DFT results

compound & symmetry & case & functional & remark & result & expt. \\
\hline
Mn$_{2}$Ta & P6$_{3}$/mmc, no. 194 & double counting: fixed, bands: pbesol, kelvin: 600 & PBEsol+DMFT at 600 K with a fixed double counting & - & magnetic ions' share of the states at the poorer edge of the gap by DMFT, taken as 0 if there is no gap or a wide band sets it 0.00 %; mean lasting moment of the Mn atoms by DMFT 1.00 μB & - \\
GeTa$_{5}$ & C2/m, no. 12 & - & r2SCAN meta-GGA & - & net magnetic moment 0.00 μB per atom & - \\
Ge$_{5}$Mn$_{6}$SiTa$_{3}$Ti$_{3}$ & P$\bar{6}$2m, no. 189 & - & r2SCAN meta-GGA & - & formation energy -0.48 eV per atom & - \\
O$_{5}$PtSe & P$\bar{1}$, no. 2 & - & r²SCAN+rVV10 & - & largest atomic moment 0.31 μB; magnetisation 0.00 T; lead of parallel spins over the best other order -1 meV per magnetic atom & - \\
antiperovskite CMgNi$_{3}$ & - & - & r2SCAN meta-GGA & - & density 6.51 g/cm³; cohesive energy 4.77 eV/atom; states at Fermi level 0.962 per eV per atom & - \\
Ta2BC & Cmcm & - & r2SCAN meta-GGA & - & formation energy -0.74 eV per atom & - \\
Fe$_{5}$Si$_{3}$ & I4/mcm, no. 140 & - & r2SCAN meta-GGA & - & volume 11.3 Å³ per atom & Fe5Si3 (P63/mcm): volume 11.58 Å³/atom (diffraction) \\
In$_{2}$N & P3m1, no. 156 & - & r2SCAN meta-GGA & - & density 6.98 g/cm³; cohesive energy 3.25 eV/atom; states at Fermi level 0.13 per eV per atom & - \\
InTe$_{3}$V & C2/m, no. 12 & - & r²SCAN+rVV10 & - & theoretical band gap 0.00 eV & - \\
W2Al4Si & C2/m & (112) surface & r2SCAN meta-GGA & - & surface energy 1.84 J/m² & - \\
TiO$_{2}$ (titanium dioxide) & I$\bar{4}$2d, no. 122 & (210) slab & r2SCAN meta-GGA & perhaps lowered by a distortion & surface energy 0.97 J/m² & TiO2 (rutile, P42/mnm): mean surface energy 2.2 J/m² (anhydrous surface) \\
BeH$_{4}$Mg & Cmcm, no. 63 & - & r2SCAN meta-GGA & - & mass that the first step gives off as H2 5.40 % & - \\
InN$_{3}$W & Cmme, no. 67 & - & r2SCAN meta-GGA & - & bulk modulus 121 GPa & - \\
YAlAs2 & P3m1 & - & r²SCAN+rVV10 & - & formation energy -1.19 eV per atom & - \\
CuFe2GeC2O4F12 & C2/c & - & r²SCAN+U+rVV10 & - & formation energy -2.16 eV per atom & - \\
Mg$_{2}$NiO$_{5}$Zn$_{2}$ & R$\bar{3}$m, no. 166 & - & r²SCAN+U & - & formation energy -2.10 eV per atom & - \\
MnCoIrSi & C2 & - & r2SCAN meta-GGA & - & largest atomic moment 3.35 μB; magnetisation 0.00 T; size of the spin polarisation at Fermi level 0.00 %; lead of parallel spins over the best other order -8 meV per magnetic atom & - \\
Fe$_{2}$Hf$_{2}$Mn$_{2}$Si$_{5}$ & Ibam, no. 72 & - & r2SCAN meta-GGA & - & volume 13.6 Å³ per atom & - \\
Ni3Sb2O8 & Cm & - & r²SCAN+U & - & largest atomic moment 1.65 μB; magnetisation 0.00 T; lead of parallel spins over the best other order -9 meV per magnetic atom & - \\
Ba$_{2}$Sb$_{2}$Te$_{5}$ & P2$_{1}$2$_{1}$2$_{1}$, no. 19 & (011) slab & r2SCAN meta-GGA & perhaps lowered by a distortion & surface energy 0.30 J/m² & - \\
marcasite-type FeSe2 & Pnnm & - & r2SCAN meta-GGA & - & shear modulus 102 GPa; Young's modulus 240 GPa & - \\
CrGe$_{3}$ & Pmma, no. 51 & - & r2SCAN meta-GGA & - & formation energy 0.12 eV per atom & - \\
CoMn$_{3}$Ni$_{2}$ & C2/m, no. 12 & (001) slab & r2SCAN meta-GGA & - & surface energy 2.00 J/m² & - \\
TiRuO4 & P21/c & - & r2SCAN meta-GGA & - & largest atomic moment 0.98 μB; magnetisation 0.00 T; lead of parallel spins over the best other order -163 meV per magnetic atom & - \\
CuNiS$_{4}$ & P2$_{1}$/c, no. 14 & - & r2SCAN meta-GGA & - & largest atomic moment 1.20 μB; magnetisation 0.00 T; size of the spin polarisation at Fermi level 0.00 %; lead of parallel spins over the best other order -29 meV per magnetic atom & - \\
NbS$_{5}$W & Pm, no. 6 & - & r²SCAN+rVV10 & - & net magnetic moment 0.00 μB per atom & - \\
C$_{2}$MnSc & Amm2, no. 38 & - & r2SCAN meta-GGA & the magnetic order is undecided & net magnetic moment 0.00 μB per atom & - \\
H$_{13}$Hf$_{9}$O$_{16}$Ta$_{10}$ & I$\bar{4}$m2, no. 119 & - & r²SCAN+rVV10 & - & volume 10.3 Å³ per atom & - \\
K2NiF4-type MoO$_{4}$Sr$_{2}$ & - & - & r²SCAN+rVV10 & - & net magnetic moment 0.00 μB per atom & - \\
W7Ge3 & P4/nmm & - & r2SCAN meta-GGA & - & density 16.13 g/cm³; energy above competing phases 87 meV/atom; cohesive energy 6.65 eV/atom; states at Fermi level 0.33 per eV per atom & - \\
K3TiMnFeAs4 & Aem2 & (100) surface & r²SCAN+rVV10 & - & surface energy 0.64 J/m² & - \\
ordered Mg$_{0.8}$Hg$_{0.2}$O & P2$_{1}$/m, no. 11 & - & r²SCAN+rVV10 & - & volume 10.8 Å³ per atom & - \\